Computed values

LDA predicts that a sheet of SbSBr (on the lattice of NiSBr) (remark: doubtful) has a thickness between the outermost atoms of 8.091 Å.
PBE+D4 gives GaP (R-3m) (-1% biaxial strain in the (11-20) plane) a volume per atom of 19.9 Å^3/atom. In the lab, unstrained GaP (F-43m) shows a volume of 20.24 Å³/atom (diffraction).
PET-MAD-S 1.6 (machine-learned potential) gives rhombohedral YOF (R-3m, #166) ((0001) in-plane biaxial strain of +1.2%) a volume per atom of 13.3 Å^3/atom. When unstrained YOF (R-3m) is measured, the volume is 13.10 Å³/atom (diffraction).
PW91 predicts that rock-salt PbTe (Fm-3m, #225) has a calculated E$_g$^dir of 0.829 eV. In experiments on PbTe (Fm-3m), the smallest direct gap is 0.32 eV (rocksalt, 300 K).
PBE gives intermetallic TaRuCoIn (P4mm, #99) (in the TaRuCoAl lattice) a mean NN distance of 2.599 Å and a mean distance d$_{avg}$ of the 14 nearest atoms from the In site of 2.835 Å.
MACE-MPA-0 (machine-learned potential) predicts that Co2AuCu3Sn6 (P312) (+3.6% uniaxial strain along [11-20]) has a volume per atom of 19.4 Å^3/atom.
PBE gives intermetallic Ag$_4$CuInSn$_2$ (Pm, #6) a volume per atom of 20.1 Å^3/atom.
PET-OMat-S (machine-learned potential) predicts that the barium gallium zirconium oxide BaGa$_2$ZrO$_6$ (P4/mmm, #123) has a single-crystal elastic constant C44 of 90.80 GPa, a Poisson's ratio (Voigt–Reuss–Hill average) of 0.272, a longitudinal wave velocity of the polycrystalline aggregate of 6.567 km/s, a transverse acoustic velocity v$_T$ in polycrystalline form of 3.675 km/s and a Debye temperature (elastic) of 535.6 K.
PBEsol predicts that Ni$_2$Co$_2$SiGe (Pm, #6) (under uniaxial strain of -0.75% in the [001] direction) has a volume per atom of 10.8 Å^3/atom.
GFN1-xTB (tight binding) gives the zirconium titanium oxide ZrTi$_3$O$_8$ (P1, #1) ((001) in-plane biaxial strain of -1%) (remark: doubtful: it relaxed to a cell whose proportions differ from the given one's by over 8%) a calculated E$_g$^dir of 2.132 eV.
PBE gives Cd2BiAsSe6 (P31m) (on the lattice of Cd2BiAsTe6) an electronic density of states near the Fermi level (within about 0.2 eV) of 1.023 states/eV per atom.
PBEsol gives AgIn (P4/mmm) an electronic density of states near the Fermi level (within about 0.2 eV) of 0.332 states/eV per atom and an average Fermi velocity of 12.41 10⁵ m/s.
PBE predicts that GeSiO$_4$ (Ima2, #46) (at a pressure of 6 GPa) has a crystal density of 2.979 g/cm³, a mean NN distance of 1.651 Å, a shortest Ge–X distance (X in the first shell) of 1.715 Å, a longest Ge–X distance (X = first-shell neighbor) of 1.738 Å and a ΔV/V of -26.95 %.
LDA gives GeCo (Pm-3m, #221) (AFM, alternating (111) planes) a total magnetic moment per atom of 0.00 μ_B/atom.
PBEsol predicts that the copper indium aluminum oxide Cu$_3$In$_2$AlO$_6$ (C2/m, #12) (+3% biaxial strain parallel to (001), zero out-of-plane strain) (remark: doubtful) has a directionally averaged hole effective mass (harmonic mean) of 2.463 m₀ and a total energy per atom referenced to zero strain of 25.12 meV per atom.
CHGNet 0.3.0 (machine-learned potential) predicts that the indium gallium nitride InGa$_2$N$_3$ (I-4m2, #119) ((001) in-plane biaxial strain of +2%) has a total energy per atom referenced to zero strain of 3.048 meV per atom and an avg. in-plane stress (+ = tension) of 1.844 GPa.
optB88-vdW gives the zirconium telluride ZrTe$_2$ (P-3m1, #164) (in the IrTe$_2$ lattice) a calculated E$_{gap}$ of 0.00 eV.
PBEsol gives BaCaTi2O6 (P4/mmm) (-0.75% biaxial strain in the (001) plane) (remark: doubtful) a directionally averaged hole effective mass (harmonic mean) of 1.129 m₀.
LDA gives HfCo2 (Fd-3m) (remark: doubtful) a total magnetic moment per atom of 0.03 μ_B/atom.
PBE predicts that gamma′-Co$_3$Ta has a volume per atom of 12.0 Å^3/atom. Experimentally, it has a volume of 12.36 Å³/atom (diffraction).
SevenNet-0 (machine-learned potential) gives rock-salt ScSb (Fm-3m, #225) a compression modulus of 53 GPa. Measurements on it find a bulk modulus of 58 GPa (powder, synchrotron X-ray diffraction under pressure).
PBEsol predicts that Sc$_2$ZnGeO$_6$ (I4/m, #87) (in the ZnGa$_2$GeO$_6$ lattice) has a directionally averaged hole effective mass (harmonic mean) of 1.174 m₀.
LDA predicts that the titanium tantalum oxide TiTaO$_4$ (Pmn2$_1$, #31) (remark: doubtful: it includes the strain energy of another functional's geometry) has a formation energy of -3.20 eV atom⁻¹.
PBE0@PBE gives a sheet of TlI (+3% biaxial strain in its plane) a calculated E$_{gap}$ of 4.34 eV.